Calculated properties

Q: What does r2SCAN meta-GGA give for the (001) surface of Ru2Si (Pnma)?
A: The E_surf is 2.5 J/m².

Task: estimate the diffusion Monte Carlo on cohesion (with LDA's fixed nodes, against r2SCAN+rVV10) result for SiAsTe3 (R-3).
Answer: diffusion Monte Carlo correction to the cohesive energy -0.17 eV atom⁻¹

Q: What does r2SCAN+rVV10 give for CaSe2Sn (R-3m, no. 166)?
A: The compression modulus is 54 GPa.

Task: estimate the r2SCAN meta-GGA result for AgRh2Zn3 (Cmmm, no. 65).
Answer: heat of formation -0.4 eV atom⁻¹

Task: estimate the GGA-PBEsol result for A15 Nb3Ga (Pm-3n).
Answer: net magnetic moment μ 0.0 μB per atom

Task: estimate the HSE06 hybrid DFT result for Ba3P14 (P21/c).
Answer: calculated Eg 2.5 eV

Q: What does HSE06 hybrid DFT give for BaAl4Se7 (Pc)?
A: The heat of formation is -1.3 eV atom⁻¹.

Task: estimate the r2SCAN meta-GGA result for Ni2Y4Zn3 (Cmmm, no. 65).
Answer: compression modulus 71 GPa

Task: estimate the r2SCAN meta-GGA result for Pt2Si (I4/mmm, no. 139).
Answer: net magnetic moment μ 0.0 μB per atom

Q: What does r2SCAN meta-GGA give for TlBiS2 (R-3m)?
A: The energy change ΔE on losing sulfur as a solid is 0.84 eV per S atom and the first-step mass loss due to S release is 5.0 %.

Q: What does r2SCAN meta-GGA give for Bi3Sc5 (Pnma, no. 62)?
A: The average volume per atom is 25 A^3/atom.

Q: What does r2SCAN+rVV10 give for LiScSe2 (R-3m, no. 166)?
A: The net magnetic moment μ is 0.0 μB per atom.

Task: estimate the r2SCAN meta-GGA result for Mn3Pd5 (Cmmm, no. 65).
Answer: mass density 9.73 g cm⁻³, decomposition energy ΔEd (compound minus competing phases) 2 meV atom⁻¹, cohesive energy per atom 4.25 eV atom⁻¹ and total density of states (TDOS) at EF 0.29 per eV per atom

Q: What does r2SCAN meta-GGA give for Nb2CrB2 (P4/mbm)?
A: The average volume per atom is 11 A^3/atom.

Q: What does HSE06+D3 give for CsPrZnTe3 (Cmcm)?
A: The bulk modulus calculated with the HSE06 hybrid functional is 22 GPa, the modulus of rigidity from HSE06 is 14 GPa, the Young's modulus calculated with HSE06 is 35 GPa, the average sound speed v_avg is 1.753 km/s and the minimum shear modulus is 6.0 GPa.

Task: estimate the r2SCAN meta-GGA result for Ca2Ge3Zn (Fddd, no. 70).
Answer: heat of formation -0.5 eV atom⁻¹

Q: What does r2SCAN meta-GGA give for IrZr(1 0 1) surface (Cmcm, no. 63)?
A: The E_surf is 1.9 J/m².

Task: estimate the r2SCAN meta-GGA result for Al4C2SSe (I-4, no. 82).
Answer: heat of formation -0.6 eV atom⁻¹

Q: What does PBEsol+DMFT at 600 K with a fixed double counting give for Al2CuMn (P4/mmm, no. 123)?
A: The magnetic-ion character at the poorer band edge in DMFT, set to 0 if gapless or if a wide band determines the gap is 0.00 % and the mean long-time local moment on manganese in dynamical mean-field theory is 2.51 μ_B.

Q: What does r2SCAN meta-GGA give for Ba3MgO4 (Amm2, no. 38)?
A: The mass density is 5.25 g cm⁻³, the decomposition energy ΔEd (compound minus competing phases) is 226 meV atom⁻¹ and the cohesive energy per atom is 4.99 eV atom⁻¹.

Task: estimate the HSE06 hybrid DFT result for O11Se2V2 (C2/c, no. 15).
Answer: calculated minimum direct band gap 3.80 eV and calculated energy gap including spin-orbit interaction 3.80 eV

Q: What does r2SCAN+rVV10 give for As2BaP (P-1, no. 2)?
A: The average volume per atom is 26 A^3/atom.

Task: estimate the r2SCAN meta-GGA result for CdAlSbTe (R3m).
Answer: shear elastic modulus 22 GPa and Young's modulus of elasticity 58 GPa

Task: estimate the r2SCAN+rVV10 result for Nb3S2 (I4/mmm, no. 139).
Answer: mass density 6.61 g cm⁻³, decomposition energy ΔEd (compound minus competing phases) 69 meV atom⁻¹, cohesive energy per atom 6.18 eV atom⁻¹ and total density of states (TDOS) at EF 0.41 per eV per atom

Experiment gives HfO4Ti (orthorhombic alpha-PbO2 type, disordered, Pbcn) a formation enthalpy of -2034 kJ/mol, or -3.513 eV/atom (powder, 298 K, oxide-melt solution calorimetry with tabulated oxide enthalpies).
Q: What does r2SCAN meta-GGA give for HfO4Ti (P21212, no. 18)?
A: The heat of formation is -3.5 eV atom⁻¹.

Task: estimate the derived from the RPA on the volume (on r2SCAN's orbitals) result for Zn2SiTe4 (I-4).
Answer: density calculated in the random-phase approximation 5.41 g cm⁻³

Q: What does r2SCAN meta-GGA give for C3NZr4 (R-3m, no. 166)?
A: The mass density is 6.70 g cm⁻³, the decomposition energy ΔEd (compound minus competing phases) is 7 meV atom⁻¹, the cohesive energy per atom is 7.57 eV atom⁻¹ and the total density of states (TDOS) at EF is 0.14 per eV per atom.

As measured, GeMgN2 (Pna21) has a band gap of 4.28 eV (film, optical transmittance).
Q: What does HSE06 hybrid DFT give for orthorhombic GeMgN2 (Pna21, no. 33)?
A: The calculated Eg is 4.2 eV.

Q: What does r2SCAN meta-GGA give for AcGaO3 (Pm-3m, no. 221)?
A: The high-frequency dielectric constant ε∞ (r2SCAN) is 4.49.

Q: What does r2SCAN meta-GGA give for CaC2-type BaO2?
A: The shear elastic modulus is 40 GPa and the Young's modulus of elasticity is 102 GPa.

Q: What does r2SCAN meta-GGA give for CoScSn (Pnma, no. 62)?
A: The shear elastic modulus is 52 GPa and the Young's modulus of elasticity is 130 GPa.

Q: What does r2SCAN+rVV10 give for Ac3SiTe2 (Fddd)?
A: The heat of formation is -1.5 eV atom⁻¹.